Computed values

## YSc4N5 in #12, (100) facet, 4.7 Å thick film
DFT-PBE results
surface energy: 3.04 J/m2

## ZnFe7 in #166, dopants close together
DFT-r2SCAN results
shortest distance between the two Zn atoms: 2.491 Å

## LiOs2AgO6 in #155, B_O (next to 1 Li and 2 Os), site fraction 1/24
DFT-PBEsol results
density of states within about 0.4 eV of the Fermi level: 0.524 states/eV per atom

## PdNiGeSi in #31, (010) facet, 5.7 Å thick film
DFT-PBE results
work function: 4.68 eV

## ZrNiSi2 in #31
SevenNet-l3i5 (machine-learned potential) results
lowest optical phonon at the zone centre (negative if imaginary): 92.09 cm⁻¹

## CuSnO2, nanosheet
PBE+D3(BJ) results
remark: doubtful
electron affinity: 3.79 eV

## Ge4Si3C in #8, (010) facet, 5.6 Å thick film
DFT-PBEsol results
remark: doubtful: the cells may differ in a second way, such as a distortion that only some of them made, so their differences needn't come from the stated change
work function: 4.71 eV

## PbSiGe2 in #156, Pb_Ge× (next to 3 Ge and 1 Si), supercell size: 36 atoms
r²SCAN+SOC results
density of states within about 0.4 eV of the Fermi level: 0.114 states/eV per atom

## cubic perovskite rubidium calcium trifluoride, V_Rb×, 40-atom simulation cell, with respect to the elemental phases
SevenNet-l3i5 (machine-learned potential) results
remark: doubtful: the cell's symmetry or starting geometry may have kept it from a lower structure
formation energy: 4.79 eV

## orthorhombic germanium(II) sulfide
HSE06@PBE results
calculated widest gap near the Fermi level: 1.767 eV
calculated gap between filled and empty levels: 1.767 eV
measured: band gap = 1.59 eV (single crystal, room-temperature absorption)

## Ga2InBAs4 in #6, Ge_Ga (site 1 of 2), site fraction 1/8
DFT-PBEsol results
substitution energy: 0.98 eV

## Y2Ru3Ni in #166, H_i×, 24-atom simulation cell, with respect to the elemental phases
DFT-PBEsol results
formation energy: 0.03 eV

## B4Sb3P in P-43m
DFT (LDA) results
density: 5.813 g/cm³
mean distance to the nearest neighbour: 2.089 Å
lattice constant a: 5.007 Å
mean distance from Sb to its 4 nearest neighbours: 2.227 Å
mean distance from P to its 4 nearest neighbours: 2.006 Å

## LaB6 (lanthanum hexaboride) in #221, Al_B, 4.17% Al-doped
DFT-PBEsol results
lattice constant a: 4.206 Å
mean distance from the doped site to its 5 nearest neighbours: 2.000 Å
change in volume per atom: 5.675 %

## B2 YIr
DFT (LDA) results
remark: doubtful
density of states within about 0.2 eV of the Fermi level: 0.253 states/eV per atom
mean Fermi velocity: 2.306 10⁵ m/s

## ordered Hf1.5Zr1.5N2O3 in #8
r²SCAN+D3(BJ)-ATM results
calculated widest gap near the Fermi level: 3.276 eV
calculated gap between filled and empty levels: 3.276 eV

## Mn2Al5 in #127, (100) facet, 4.4 Å thick film
DFT-PBE results
density of states within about 0.2 eV of the Fermi level: 0.722 states/eV per atom
spin polarisation near the Fermi level: -14.57 %
largest spin moment on one atom: 2.654 μB

## zinc-blende aluminum monophosphide in #216, (110) facet, 7.7 Å thick film
DFT-PBE results
ionization energy: 5.67 eV

## Janus PtSSe in P3m1, sheet, 4 layers
PBE+D3(BJ) results
remark: doubtful
work function: 5.58 eV

## aurostibite (gold diantimonide), (001) facet, 13.3 Å thick film
PBE+D4 results
work function: 4.39 eV

## ReSTe in I-4m2, neutral Re vacancy, 24-atom cell, from the pure elements
PET-OMat-S (machine-learned potential) results
formation energy: 2.48 eV

## Si2GeC in #115
DFT-PBEsol results
volume: 14.9 Å³/atom

## ordered Mg0.5Cd0.25Zn0.25O in #156, V_Cd×, supercell size: 32 atoms
DFT-HSE06 results
calculated widest gap near the Fermi level: 1.551 eV
calculated gap between filled and empty levels: 0.566 eV
net spin moment of the cell: 2 μB
largest spin moment on one atom: 0.523 μB

## HfSSe in #8
DFT-PBE results
hole mass (harmonic mean over directions): 0.302 m_e

## CrSn2, slab model of the (0001) surface, thickness ≈ 10 Å, Mo substituted for the outermost Cr
DFT-PBEsol results
density of states within about 0.2 eV of the Fermi level: 0.758 states/eV per atom
spin polarisation near the Fermi level: 0.12 %
largest spin moment on one atom: 2.830 μB

## Cs2SnGeBr3Cl3 in Pmmm
DFT-HSE06 results
calculated band gap: 0.48 eV

## B2 HfCo in #221, (110) facet, 11.0 Å thick film
DFT-PBEsol results
remark: not the ground state
density of states within about 0.2 eV of the Fermi level: 0.775 states/eV per atom
largest spin moment on one atom: 0.000 μB

## TaWMoP3 in #38, W_Ta×, supercell size: 30 atoms
DFT-PBEsol results
mean outward shift of the defect site's first shell of neighbours: -0.023 Å
largest shift of a host atom: 0.026 Å

## MgZrTiO5 in #38
DFT (LDA) results
remark: doubtful: it includes the strain energy of another functional's geometry
formation energy: -3.44 eV/atom

## 1T-palladium ditelluride, O_i×, Pd-rich case, periodic cell with 27 atoms
LAK results
remark: doubtful: it includes the strain energy of another functional's geometry
formation energy: 0.51 eV

## InSbSeTe2 in #160, nanosheet, 2-layer
PBE+D3(BJ) results
remark: doubtful
electron affinity: 4.23 eV

## TiCd in #129, (100) facet, 8.6 Å thick film
DFT-PBEsol results
work function: 3.91 eV